Crystal & Space group & Case & Functional & Remark & Result & expt. \\
\hline
Ti$_{3}$IrSi$_{4}$ & #26 & neutral titanium monovacancy (site 3 of 3), 32-site supercell & DFT (r2SCAN) & - & electronic DOS in a window of about ±0.4 eV centered on the Fermi energy 0.512 states/eV per atom & - \\
Hf$_{3}$ZrN$_{4}$ & #44 & substitutional lead impurity at the hafnium site (site 1 of 2), 16.7% Pb-doped & DFT (LDA) & - & electronic DOS in a window of about ±0.4 eV centered on the Fermi energy 0.286 states/eV per atom & - \\
CdI2-type PdTe$_{2}$ & - & - & DFT-PBE & - & cell volume per atom 25.3 Å3/atom & volume 23.90 Å³/atom (113 K, diffraction) \\
HfTiC & #160 & (11$\bar{2}$0)-oriented surface, 4.8-Å-thick slab & DFT-PBEsol & - & electronic DOS in a window of about ±0.2 eV centered on the Fermi energy 1.059 states/eV per atom & - \\
YSc$_{2}$InN$_{4}$ & #119 & (100)-oriented surface, 9.3-Å-thick slab & DFT (r2SCAN) & - & surface energy σ 1.07 J/m2 & - \\
WMo$_{2}$ & #164 & - & DFT-PBEsol & - & electronic DOS in a window of about ±0.2 eV centered on the Fermi energy 0.563 states/eV per atom; mean carrier speed at the Fermi energy 7.550 10⁵ m/s & - \\
Ga$_{3}$Te$_{2}$Se & #8 & atomically thin sheet, number of layers: 2 & PBE+D3(BJ) & - & cleaving energy 0.33 J/m2 & - \\
CdMnTe$_{2}$ & #156 & (11$\bar{2}$0)-oriented surface, 4.5-Å-thick slab & DFT-PBEsol & not the ground state & surface energy σ 0.29 J/m2 & - \\
WTiSi$_{2}$ & #187 & (010)-oriented surface, 4.5-Å-thick slab & DFT (r2SCAN) & doubtful: it includes the strain energy of another functional's geometry & surface energy σ 2.14 J/m2 & - \\
CrB-type CaSi & Cmcm & (100) surface, 13.5 Å film & DFT-PBEsol & - & WF 3.52 eV & - \\
BiSbSeTe$_{2}$ & #160 & substitutional arsenic impurity at the selenium site, 25% As-doped & PBE+D3(BJ) & - & a 4.213 Å; lattice parameter c 29.41 Å; mean distance between the dopant and its 6 nearest neighbours 2.978 Å; relative change in mean atomic volume -1.746 % & - \\
Mg$_{2}$Zn$_{5}$CdO$_{8}$ & #1 & - & MACE-MPA-0 (machine-learned potential) & - & cell volume per atom 12.8 Å3/atom & - \\
Ga$_{2}$CO & #160 & - & MACE-MPA-0 (machine-learned potential) & - & cell volume per atom 12.6 Å3/atom & - \\
Ge & R-3m & neutral Ge vacancy, under +1.6% of biaxial strain in the (111) plane, 32-atom cell, from the pure elements & rev-vdW-DF2 & - & defect formation enthalpy ΔH$_{f}$ 2.38 eV & Ge (diamond cubic, Fd-3m): vacancy formation energy 2 eV (approximate, charged vacancies, quenching) \\
CdZnCl4 & P2/m & - & PBE0@PBE & - & calculated minimum vertical band gap 5.812 eV & - \\
HfSn2SSe5 & Cm & sheet, 2 layers & DFT (LDA) & doubtful & VBM depth below vacuum 5.87 eV & - \\